PET-MAD-S 1.6 (machine-learned potential) gives gallium monoselenide in P63/mmc, no. 194 a formation energy per atom of -0.30 eV per atom. Experimentally, GaSe (phase not stated) has a formation enthalpy of -38 kcal/mol (298 K).
BLYP gives the (110) surface of rock-salt ZnO in Fm-3m (13.8 Å film) (remark: doubtful: it includes the strain energy of another functional's geometry) a specific surface energy of 1.11 J m⁻².
DFT (PBEsol) gives the (010) surface of FeNi3B4 in Amm2 (7.1 Å film) a work function Φ of 5.03 eV.
PBE+D3(BJ) gives a neutral missing tellurium atom (site 3 of 8) in ordered Mo0.25W0.75Te2 in Pm, no. 6 (supercell size: 24 atoms) a density of states N(E) averaged over approximately E_F ± 0.4 eV of 0.398 states/eV per atom.
DFT (PBE) predicts that Co3Ni3Cd2N2 in Pmmm (remark: doubtful: it includes the strain energy of another functional's geometry) has a formation energy per atom of 0.00 eV per atom.
HSE06 hybrid DFT gives double perovskite barium zinc tungstate a calculated electronic band gap of 4.00 eV.
DFT (PBEsol) predicts that the (001) face of IrCo in C2/m, no. 12 (8.6 Å thick film) has a spin polarization P close to the Fermi level of -12.97 % and a highest spin moment of any atom of 1.488 μ_B.
DFT (PBEsol) gives the (100) face of ordered SrHf0.5Ti0.5O3 in I4/m, no. 87 (5.6 Å thick film) a mean NN distance of 2.005 Å, a film thickness (nucleus to nucleus) of 4.742 Å and a shortest interatomic contact of 1.764 Å.
DFT (PBEsol) gives the (101) face of rutile germanium(IV) oxide in P42/mnm, no. 136 (12.1 Å thick film) an EA of 5.62 eV.
r2SCAN meta-GGA predicts that In3AlP4 in Cm has a harmonic average of the effective mass of holes over crystal directions of 0.230 m₀.
DFT (PBE) gives the (0001) surface of trigonal Te in P3121 (17.9 Å film) a work function Φ of 5.06 eV. Experimentally, Te (P3121) has a work function of 4.95 eV.
DFT (PBEsol) predicts that a slab cut parallel to the (0001) plane of Ba3GaN3 (thickness t ≈ 8 Å (ordered-cell indices), In substitution at the outermost Ga sites) has an EA of 2.49 eV.
HSE06 hybrid DFT predicts that TiSnSi2O8 in P3, no. 143 has a calculated electronic band gap of 5.41 eV.
HSE06@PBE gives a 2D form of 2H-tungsten(IV) telluride (4L) an ionisation energy of 4.72 eV.
DFT (PBEsol) gives the (010) face of ordered Zr0.5Ti0.5S2 in P21/m, no. 11 (7.3 Å thick film) a mean NN distance of 2.316 Å, a film thickness (nucleus to nucleus) of 6.882 Å and a shortest interatomic contact of 2.205 Å.
DFT (PBE) gives the (11-20) face of Hf2NP in R-3m, no. 166 (3.4 Å thick film) a density of states N(E) averaged over approximately E_F ± 0.2 eV of 0.668 states/eV per atom.
DFT (PBE) predicts that the (11-20) face of ordered CuAl0.5Ga0.5O2 in P-3m1, no. 164 (5.9 Å thick film) has a calculated direct band gap of 0.970 eV.
MACE-MPA-0+D3(BJ) (machine-learned potential) gives a 2D form of ordered GaSe0.25S0.75 in Cm, no. 8 (2L) a cleavage energy of 0.32 J m⁻².
EAM (force field) gives the (110) face of ordered W0.6Mo0.4 in I4/mmm, no. 139 (8.9 Å thick film) a specific surface energy of 2.41 J m⁻².
DFT (PBEsol) predicts that Pt3Ag2Au in P4/mmm, no. 123 has a calculated electronic band gap of 0.00 eV.
DFT (PBE) predicts that the (010) face of ditantalum pentoxide in Pmmn, no. 59 (6.5 Å thick film) has an EA of 3.62 eV. In the lab, Ta2O5 (phase not stated) shows an electron affinity of 3.3 eV.
DFT (PBEsol) predicts that the (11-20) face of iron platinum in R-3m, no. 166 (6.7 Å thick film) has a density of states N(E) averaged over approximately E_F ± 0.2 eV of 1.018 states/eV per atom, a spin polarization P close to the Fermi level of -46.09 % and a highest spin moment of any atom of 3.052 μ_B.
DFT (PBE) gives Sr2SnRuO6 in I4/m, no. 87 (remark: not the ground state) a formation energy per atom of -1.96 eV per atom.
DFT (PBE) predicts that CeCu2SiGe in I4mm, no. 107 has an atomic volume of 17.0 Å³ per atom.